First-principles data

PBEsol gives PbSi3C4 [P3m1, trigonal] (remark: without LO-TO splitting) a highest-frequency Γ mode without LO–TO splitting of 904 cm^-1.
PBEsol predicts that Al2NP [P3m1] (-2% biaxial strain in the (0001) plane) (remark: without LO-TO splitting) has a highest-frequency Γ mode without LO–TO splitting of 645 cm^-1.
r2SCAN+D3(BJ) predicts that 1T-titanium ditelluride [P-3m1, trigonal] (biaxially strained by -2.4% in the (0001) plane, cell otherwise fixed) (remark: without LO-TO splitting) has a highest-frequency Γ mode without LO–TO splitting of 291 cm^-1.
PBEsol predicts that a 2D sheet of SnCdSSe (strained -0.8% along both in-plane axes) (remark: without LO-TO splitting) has a highest-frequency Γ mode without LO–TO splitting of 264 cm^-1.
GFN1-xTB (tight binding) gives GeSi2 [P-3m1, trigonal] (-1.2% [1-100] uniaxial strain) (remark: without LO-TO splitting) a highest-frequency Γ mode without LO–TO splitting of 444 cm^-1.
PBE predicts that altaite (lead telluride) (remark: without LO-TO splitting) has a highest-frequency Γ mode without LO–TO splitting of 25 cm^-1. Experiment gives it a highest zone-centre phonon of 18 cm⁻¹ (rock salt, 5 K, optical spectroscopy).
PBE+D3(BJ) gives WSeTe [P-6m2, hexagonal] (biaxially strained by -1.5% in the (0001) plane) (remark: without LO-TO splitting) a highest-frequency Γ mode without LO–TO splitting of 298 cm^-1.
PBEsol predicts that Ga2PAs [Pmn21, orthorhombic] (remark: without LO-TO splitting) has a highest-frequency Γ mode without LO–TO splitting of 365 cm^-1.
MACE-MPA-0 (machine-learned potential) gives Cr4CN3 [Pmmm, orthorhombic] (remark: without LO-TO splitting) a highest-frequency Γ mode without LO–TO splitting of 527 cm^-1.
PBE+D3(BJ) predicts that 1T-titanium diselenide (remark: without LO-TO splitting) has a highest-frequency Γ mode without LO–TO splitting of 313 cm^-1.
PET-MAD-S 1.6+D3(BJ) (machine-learned potential) predicts that Cd7S5Se2 [R3m, rhombohedral] (remark: without LO-TO splitting) has a highest-frequency Γ mode without LO–TO splitting of 302 cm^-1.
r2SCAN gives WO3 [Pm-3m] (+2.4% uniaxial strain along [111]) (remark: without LO-TO splitting) a highest-frequency Γ mode without LO–TO splitting of 607 cm^-1.
PBEsol predicts that CoTi2 [Fm-3m, cubic] (remark: without LO-TO splitting) has a highest-frequency Γ mode without LO–TO splitting of 274 cm^-1.
PET-OMat-S (machine-learned potential) predicts that B2 nickel monoaluminide (uniaxial ε_[001] = -2.4%, ε_⊥ = 0) (remark: without LO-TO splitting) has a highest-frequency Γ mode without LO–TO splitting of 309 cm^-1.
RPBE predicts that cubic zirconium nitride (remark: without LO-TO splitting) has a highest-frequency Γ mode without LO–TO splitting of 463 cm^-1.
PBE predicts that In2PN [R3m, rhombohedral] (remark: without LO-TO splitting) has a highest-frequency Γ mode without LO–TO splitting of 467 cm^-1.
SevenNet-l3i5+D3(BJ) (machine-learned potential) predicts that K4SbTaO6 [P3] (-1.5% uniaxial strain along [0001]) (remark: without LO-TO splitting) has a highest-frequency Γ mode without LO–TO splitting of 785 cm^-1.
PET-MAD-S 1.6 (machine-learned potential) gives cubic copper(I) nitride (remark: without LO-TO splitting) a highest-frequency Γ mode without LO–TO splitting of 680 cm^-1. Experiment gives Cu3N (cubic anti-ReO3, Pm-3m) a highest zone-centre phonon of 629.1 cm⁻¹ (film, FTIR reflectivity and transmissivity).
r2SCAN+rVV10 gives ScInGeS [P3m1, trigonal] (remark: without LO-TO splitting) a highest-frequency Γ mode without LO–TO splitting of 289 cm^-1.
PBEsol predicts that corundum-type indium(III) oxide (remark: without LO-TO splitting) has a highest-frequency Γ mode without LO–TO splitting of 589 cm^-1. As measured, it has a highest zone-centre phonon of 590 cm⁻¹ (the highest Raman-active mode, of Eg symmetry, at room temperature, by Raman scattering, on a powder).
MACE-MPA-0 (machine-learned potential) predicts that GeSiC2 [P3m1] (+2.4% biaxial strain in the (11-20) plane) (remark: without LO-TO splitting) has a highest-frequency Γ mode without LO–TO splitting of 709 cm^-1.
PET-OMat-S (machine-learned potential) gives Cs2LiSbBr6 [P4/mmm, tetragonal] (remark: without LO-TO splitting) a highest-frequency Γ mode without LO–TO splitting of 191 cm^-1.
vdW-DF-cx gives SnO2 [P42/nmc] (remark: without LO-TO splitting) a highest-frequency Γ mode without LO–TO splitting of 682 cm^-1. Measurements on SnO2 (P42/mnm) find a highest zone-centre phonon of 781 cm⁻¹ (Raman).
SevenNet-0 (machine-learned potential) gives LaLuO3 (lanthanum lutetium oxide) [P3m1, trigonal] (remark: without LO-TO splitting) a highest-frequency Γ mode without LO–TO splitting of 515 cm^-1.
PBEsol gives WRuIrCo [Pmmm, orthorhombic] (-1.5% [100] uniaxial strain) (remark: without LO-TO splitting) a highest-frequency Γ mode without LO–TO splitting of 224 cm^-1.
PBE predicts that Cu2H2OS [Pm, monoclinic] (biaxially strained by -0.8% in the (001) plane) (remark: without LO-TO splitting) has a highest-frequency Γ mode without LO–TO splitting of 3606 cm^-1.
PBE predicts that CrTaO4 (chromium tantalate) [Cmmm, orthorhombic] (biaxially strained by -3% in the (001) plane) (remark: without LO-TO splitting) has a highest-frequency Γ mode without LO–TO splitting of 836 cm^-1.
MACE-MPA-0 (machine-learned potential) gives Ga3PAs2 [Cm, monoclinic] (+2% [010] uniaxial strain) (remark: without LO-TO splitting) a highest-frequency Γ mode without LO–TO splitting of 328 cm^-1.
PET-MAD-S 1.6 (machine-learned potential) predicts that BaSrGa8 [C2/m, monoclinic] (remark: without LO-TO splitting) has a highest-frequency Γ mode without LO–TO splitting of 219 cm^-1.
r2SCAN predicts that LuTiSi [P4/nmm, tetragonal] (remark: without LO-TO splitting) has a highest-frequency Γ mode without LO–TO splitting of 309 cm^-1.
MACE-MPA-0 (machine-learned potential) gives BaAu2ZrSe4 [Imm2, orthorhombic] (remark: without LO-TO splitting) a highest-frequency Γ mode without LO–TO splitting of 231 cm^-1.
PBEsol predicts that hcp Rh [P63/mmc] (at 3 GPa) (remark: without LO-TO splitting) has a highest-frequency Γ mode without LO–TO splitting of 261 cm^-1.